Calculated properties

LDA predicts that SrZnSi2O6 (R-3) (in the SrZnC2O6 lattice) has a directional harmonic mean hole mass ⟨1/mh*⟩⁻¹ of 1.923 m_e. rMS-RPBEl predicts that CGa4Cl6O (R3m) (at a pressure of 1 GPa) (remark: doubtful) has a CBM effective mass of 1.24 m_e. OFR2 predicts that La2Pd5PtSi (Cm) (on the lattice of Y2Pd5PtSi) has a N(E) within ~0.2 eV of EF of 0.367 states/eV per atom. rigid-ion Morse (force field) gives tetragonal CaTiO3 perovskite a volume per atom of 11.3 A^3/atom. When CaTiO3 (I4/mcm) is measured, the volume is 11.76 Å³/atom (298 K, diffraction). SevenNet-l3i5 (machine-learned potential) gives CaCoZn3 (Pm-3m) an E_f of -0.06 eV per atom. HSE12 gives V2CrCo9 (P4/mmm) a N(E) within ~0.4 eV of EF of 0.442 states/eV per atom. PBEsol predicts that Mn4Co3Pt (P4/mmm) has a C11 of 316.6 GPa, a C12 of 155.9 GPa, a C13 of 161.8 GPa, a C33 of 310.5 GPa, a C44 of 129.1 GPa and a VRH Poisson's ratio of 0.288. HSE06 predicts that LaTlSeTe (R3m) has a computed lowest direct band-gap energy E_dir of 2.651 eV, a VRH shear modulus G of 17.51 GPa, an isotropic Young's modulus in the Voigt–Reuss–Hill (VRH) scheme of 44.01 GPa, a C11 of 58.57 GPa, a C12 of 18.00 GPa and a C13 of 19.41 GPa. PBEsol predicts that RuCuAl2 (P4/mmm) has a softest optical mode frequency at q = 0 (negative if unstable) of 145.2 cm-1. MACE-MPA-0 (machine-learned potential) predicts that Sc5IrIn4 (P4/mmm) (ε_biax = +0.5% in the (001) plane) has a volume per atom of 21.6 A^3/atom. GW (G0W0 from r2SCAN) gives SrPS4 (P-1) a computed lowest direct band-gap energy E_dir of 3.959 eV. SevenNet-l3i5 (machine-learned potential) gives Nb3VAs4Te4 (C2) (at a pressure of 6 GPa) a volume per atom of 19.8 A^3/atom. OFR2 gives L10 TiIr a computed band gap of 0.00 eV. In experiments on TiIr (phase not stated), the band gap is 0 eV (a metal, no gap). r2SCAN gives Pt3S3TeSe2 (Cm) (ε_biax = -0.8% in the (001) plane) a computed band gap of 0.00 eV. PBEsol gives Y8Ni (P-62m) a N(E) within ~0.2 eV of EF of 1.274 states/eV per atom. PBEsol gives ScAg2O4 (I41/a) an E_f of -1.33 eV per atom.